First-principles data

Hf2NbB4 in Immm by PET-MAD-S 1.6 (machine-learned potential) => mean atomic volume 11 Å^3/atom
NaH in P63/mmc by PBEsol+D3(BJ) => mean atomic volume 15 Å^3/atom [measured: NaH (Fm-3m): volume = 14.53 Å³/atom (diffraction)]